{"compound": "Mo4NbN4", "space_group": "#87", "method": "DFT (PBEsol)", "density of states within about 0.2 eV of the Fermi level [states/eV per atom]": 0.379}
{"compound": "Ti2Mn4Al3", "space_group": "P-3m1", "method": "MN15-L", "remark": "doubtful", "density of states within about 0.2 eV of the Fermi level [states/eV per atom]": 0.671, "spin polarisation near the Fermi level [%]": -33.89, "largest spin moment on one atom [μB]": 3.297}
{"compound": "Co2AlSn2", "space_group": "P-3m1", "system": "+2% biaxial strain in the (10-10) plane", "method": "MGGAC", "density of states within about 0.2 eV of the Fermi level [states/eV per atom]": 0.337}
{"compound": "titanium tritelluride", "space_group": "#11", "system": "-1.5% uniaxial deformation along [100]", "method": "v2-sregTM", "density of states within about 0.2 eV of the Fermi level [states/eV per atom]": 0.334}
{"compound": "Pd5PbSb", "space_group": "#123", "method": "TM", "density of states within about 0.2 eV of the Fermi level [states/eV per atom]": 0.450}
{"compound": "Hf4Fe3Ir", "space_group": "#123", "method": "PBEsol+SOC", "density of states within about 0.2 eV of the Fermi level [states/eV per atom]": 0.595, "largest spin moment on one atom [μB]": 0.568, "largest orbital moment on one atom, in size [μB]": 0.016}
{"compound": "RhSn2", "space_group": "#140", "system": "under biaxial strain of +1% in the (110) plane", "method": "optB86b-vdW", "density of states within about 0.2 eV of the Fermi level [states/eV per atom]": 0.415}
{"compound": "triiron aluminide", "space_group": "#225", "system": "under biaxial strain of +1% in the (111) plane", "method": "r2SCAN meta-GGA", "density of states within about 0.2 eV of the Fermi level [states/eV per atom]": 0.889, "mean Fermi velocity [10⁵ m/s]": 3.087, "spin polarisation near the Fermi level [%]": -62.53, "largest spin moment on one atom [μB]": 2.681, "experiment": "unstrained Fe3Al (Fm-3m): ordered moment 1.5 μB (for Fe)"}
{"compound": "Pt2NiGa", "space_group": "#123", "method": "DFT (PBEsol)", "density of states within about 0.2 eV of the Fermi level [states/eV per atom]": 0.932, "mean Fermi velocity [10⁵ m/s]": 2.741, "shear modulus (Hill average) [GPa]": 88.15, "Young's modulus (Hill average) [GPa]": 234.7, "elastic constant C11 [GPa]": 330.2, "elastic constant C12 [GPa]": 193.5}
{"compound": "V5Se2", "space_group": "I4/mmm", "system": "+1.5% shear strain between [100] and [001]", "method": "r2SCAN meta-GGA", "density of states within about 0.2 eV of the Fermi level [states/eV per atom]": 0.849}
{"compound": "ordered Ta0.5Nb0.5C", "space_group": "#12", "method": "DFT (PBEsol)", "density of states within about 0.2 eV of the Fermi level [states/eV per atom]": 0.430}
{"compound": "Cr2Mn", "space_group": "#12", "system": "under biaxial strain of +3% in the (010) plane", "method": "DFT-LDA", "density of states within about 0.2 eV of the Fermi level [states/eV per atom]": 1.400}
{"compound": "Ag3In", "space_group": "#139", "system": "uniaxial strain ∥ [001]: +1.6%, transverse dimensions constant", "method": "BLYP", "density of states within about 0.2 eV of the Fermi level [states/eV per atom]": 0.315, "mean Fermi velocity [10⁵ m/s]": 11.64, "energy relative to the unstrained cell [meV/atom]": 1.192, "uniaxial stress, positive in tension [GPa]": 1.076}
{"compound": "Mn2FePdNi2", "space_group": "#156", "method": "WC", "density of states within about 0.2 eV of the Fermi level [states/eV per atom]": 0.958, "spin polarisation near the Fermi level [%]": -45.36, "largest spin moment on one atom [μB]": 3.387}
{"compound": "gold monosulfide", "space_group": "#194", "method": "N12-SX", "density of states within about 0.2 eV of the Fermi level [states/eV per atom]": 0.487, "mean Fermi velocity [10⁵ m/s]": 7.267}
{"compound": "ScZr4TiSi4", "space_group": "P4/m", "method": "r²SCAN+SOC", "density of states within about 0.2 eV of the Fermi level [states/eV per atom]": 0.898}
{"compound": "AmOCl", "space_group": "P4/nmm", "system": "+2.25% uniaxial strain along [110], other dimensions held", "method": "mBEEF", "remark": "doubtful", "density of states within about 0.2 eV of the Fermi level [states/eV per atom]": 1.465, "spin polarisation near the Fermi level [%]": 100}
{"compound": "hcp aluminum", "system": "P = 5 GPa", "method": "rSCAN", "density of states within about 0.2 eV of the Fermi level [states/eV per atom]": 0.375, "mean Fermi velocity [10⁵ m/s]": 15.10}
{"compound": "ZrNiAs", "space_group": "#63", "method": "rev-vdW-DF2", "density of states within about 0.2 eV of the Fermi level [states/eV per atom]": 0.847}
{"compound": "Zr6PdGa", "space_group": "Pm-3", "method": "LAK", "density of states within about 0.2 eV of the Fermi level [states/eV per atom]": 1.116}
{"compound": "In2Ga2PSb3", "space_group": "#166", "method": "r2SCAN meta-GGA", "remark": "doubtful", "density of states within about 0.2 eV of the Fermi level [states/eV per atom]": 0.493}
{"compound": "Ca2Fe2N3", "space_group": "C2/m", "method": "MVS", "density of states within about 0.2 eV of the Fermi level [states/eV per atom]": 0.614}
{"compound": "Mo3W5", "space_group": "Im-3m", "system": "on the lattice of Nb3W5", "method": "TM", "density of states within about 0.2 eV of the Fermi level [states/eV per atom]": 0.520}
{"compound": "Ba2PtPdSi4", "space_group": "Amm2", "method": "r2SCAN meta-GGA", "density of states within about 0.2 eV of the Fermi level [states/eV per atom]": 0.308}